DFT results

Q: What does MACE-MPA-0 (machine-learned potential) give for C2 Si1 V1 in P6_3mc (-1.5% [1-100] uniaxial strain)?
A: The atomic volume is 11.0 Å^3/atom.

Q: What does DFT (PBE) give for KBiHf2O6 in Pmm2 (+1.5% uniaxial strain along [010])?
A: The atomic volume is 14.5 Å^3/atom.

Q: What does DFT (PBEsol) give for SnSi3 in R3m?
A: The atomic volume is 23.3 Å^3/atom.

Task: estimate the DFT-LDA result for Ba1 O2 Pb1 S1 in P4/mmm (under an applied pressure of 10 GPa).
Answer: atomic volume 17.5 Å^3/atom

Q: What does DFT-LDA give for MnNiAg2 in P4/mmm?
A: The atomic volume is 13.9 Å^3/atom.

Q: What does DFT (PBEsol) give for Na2 O4 W1 in Fd-3m (-3% [111] uniaxial strain)?
A: The atomic volume is 13.3 Å^3/atom.
Experiment gives unstrained Na2 O4 W1 (Fd-3m) a volume of 13.59 Å³/atom (298 K, diffraction).

Q: What does DFT-LDA give for Si1 Sn1 in R-3m (+2% biaxial strain parallel to (11-20))?
A: The atomic volume is 26.9 Å^3/atom.

Q: What does AM05 give for Ge1 Na2 O3 in Cmc2_1 (under an applied pressure of 20 GPa)?
A: The atomic volume is 9.9 Å^3/atom.
In the lab, Ge1 Na2 O3 (Cmc21) at ambient pressure shows a volume of 13.78 Å³/atom (diffraction).